First-principles data

PBEsol predicts that rock-salt sodium iodide has a bulk modulus B0 of 18 GPa. Experiment gives it a bulk modulus of 14.5 GPa. r2SCAN gives cubic cesium cadmium bromide a calculated band gap Eg of 1.39 eV. When CsCdBr3 (P63/mmc) is measured, the optical gap is 4.1 eV (experimental value quoted from earlier work). PBE predicts that rutile-type rhodium dioxide has a mean atomic volume of 10.8 A^3/atom. PBEsol gives orthorhombic MoVN2 in Imm2 a ΔEf of -0.98 eV per atom. PBEsol gives 2H-silicon (+3% isotropic strain within the (10-10) plane) a bulk modulus B0 of 75 GPa. Experimentally, unstrained Si (Fd-3m) has a bulk modulus of 97.8 GPa. LDA predicts that tetragonal AlCu2Co in P4/mmm has a Fermi-surface average of vF of 3.584 10⁵ m/s. SCAN gives hexagonal ZnKP in P-6m2 (fixed KZnAs cell) an orientationally averaged effective hole mass (harmonic average) of 0.233 mₑ. PBE gives B2 CoGa in Pm-3m (on the lattice of CoAl) an electronic DOS in a window of about ±0.2 eV centered on the Fermi energy of 0.589 states/eV per atom, a Fermi-surface average of vF of 2.833 10⁵ m/s, a spin polarisation near the Fermi level of 27.04 % and a largest local spin magnetic moment μ_spin of 0.111 Bohr magnetons. LDA predicts that NbGa3 in I4/mmm (+1.5% biaxial strain in the (001) plane) has a calculated band gap Eg of 0.00 eV. PBEsol predicts that tetragonal W2Ti in I4/mmm has a phonon-limited basal-plane resistivity at 300 K of 9.698 micro-ohm cm, a phonon-limited resistivity along the c axis at 300 K of 21.45 micro-ohm cm, a λe-ph of 0.562 and an electron MFP at 300 K of 6.841 nm. PBEsol predicts that zinc-blende ZnS in F-43m (-1% isotropic strain within the (001) plane) has a density ρ of 4.258 g/cm³, a mean NN distance of 2.311 angstrom, a minimum first-shell distance around S of 2.311 angstrom and a longest S–neighbour distance in the first coordination sphere of 2.311 angstrom. Experimentally, unstrained ZnS (zinc blende, F-43m) has a density of 4.1 g/cm³ (average for mineral). rev-vdW-DF2 predicts that cubic GaTi in Pm-3m has an electronic DOS in a window of about ±0.2 eV centered on the Fermi energy of 1.369 states/eV per atom and a Fermi-surface average of vF of 2.590 10⁵ m/s. BLYP+D3 predicts that monoclinic Al2GaPSb2 in Cm has a calculated band gap Eg of 0.79 eV. PET-OMat-S (machine-learned potential) predicts that LiScS2 in R-3m (at 8 GPa) has an average κL at 300 K of 8.793 W/mK, a basal-plane (⊥ c) lattice thermal conductivity at T = 300 K of 10.53 W/mK, a lattice thermal conductivity parallel to c (300 K) of 5.330 W/mK and an orientation-averaged phonon thermal conductivity at 300 K for isotopically pure material of 8.906 W/mK. SCAN gives rhombohedral NaNCO in R3m a ΔEf of -1.09 eV per atom. Measurements on it find a formation enthalpy of -405 kJ/mol, or -1.05 eV/atom (298.15 K, critically evaluated thermochemical data). PBEsol gives W3Ta in P42/mmc (remark: without LO-TO splitting) a highest optical phonon frequency at Γ of 249 cm^-1. PBEsol+SOC gives cassiterite (tin dioxide) (-1.5% isotropic strain within the (001) plane) an effective mass of electrons of 0.18 mₑ. Experimentally, unstrained SnO2 (P42/mnm) has an electron mass of 0.3 m_e (density-of-states). PET-OMat-S (machine-learned potential) gives TiTaGe2 in Pmmm (remark: without LO-TO splitting) a highest optical phonon frequency at Γ of 223 cm^-1. PBEsol predicts that CuWAl6 in P4/mmm (on the lattice of TiWAl6) has a mean NN distance of 2.681 angstrom and a mean distance between the copper site and the 12 closest atoms of 2.773 angstrom. PET-OMAD-S (machine-learned potential) predicts that In2AlP2As in I-4m2 has a ΔEf of -0.30 eV per atom. PET-OMAD-S (machine-learned potential) predicts that tetragonal CuAl in P4/mmm (remark: doubtful: the cell and its end members may not have kept one structure) has a ΔE_mix vs. Fm-3m Cu and Fm-3m Al of -175.1 meV per atom. PBE gives TaTiC2 in P-6m2 a calculated band gap Eg of 0.00 eV. PBEsol gives MgCdSe2 in R3m a mean atomic volume of 27.2 A^3/atom. PBEsol predicts that B2 AgMg in Pm-3m (+0.8% isotropic strain within the (110) plane) has a density ρ of 6.130 g/cm³, a mean NN distance of 2.842 angstrom, a minimum first-shell distance around Mg of 2.842 angstrom, a longest Mg–neighbour distance in the first coordination sphere of 2.867 angstrom and a perpendicular strain ε⊥ along the (110) normal of -0.526 %. As measured, unstrained AgMg (beta', Pm-3m) has a density of 6.013 g/cm³ (single crystal, 350 K). GFN1-xTB (tight binding) predicts that wurtzite germanium carbide in P63mc (under 4.5 GPa) has a mean atomic volume of 12.1 A^3/atom. r2SCAN gives trigonal Hf2CP in P-3m1 a ΔEf of -1.04 eV per atom. PBEsol gives tetragonal ZnCa2N2 in I4/mmm (+0.8% isotropic strain within the (001) plane) an orientationally averaged effective hole mass (harmonic average) of 0.765 mₑ, a strain energy per atom of 0.984 meV per atom and a mean in-plane stress σ∥ (positive = tensile) of 1.371 GPa. r2SCAN predicts that rock-salt zirconium carbide in Fm-3m (+1.5% strain applied along the [110] axis) has a mean atomic volume of 13.2 A^3/atom. When unstrained ZrC (Fm-3m) is measured, the volume is 12.98 Å³/atom (298 K, diffraction). PBEsol predicts that rhombohedral B2AsSb in R3m (remark: without LO-TO splitting) has a highest optical phonon frequency at Γ of 674 cm^-1. PET-OMAD-S (machine-learned potential) gives SrCaF4 in P4/mmm a VRH shear modulus G of 38.43 GPa, a Young's modulus (Voigt–Reuss–Hill average) of 99.05 GPa, a frequency of the highest optical mode at Γ in the computed cell of 376.2 cm^-1, an enthalpy of mixing ΔH_mix from the Fm-3m end members CaF2 and SrF2 of 13.73 meV per atom, a Hill-averaged Poisson ratio of 0.289 and a polycrystalline longitudinal sound velocity of 5.782 km s⁻¹. SevenNet-l3i5 (machine-learned potential) gives rhombohedral CaCP2 in R-3m (remark: doubtful: it relaxed to a cell whose proportions differ from the given one's by over 8%; without LO-TO splitting) a highest optical phonon frequency at Γ of 1423 cm^-1. PW91 gives trigonal Al3CuCo in P3m1 a calculated band gap Eg of 0.00 eV.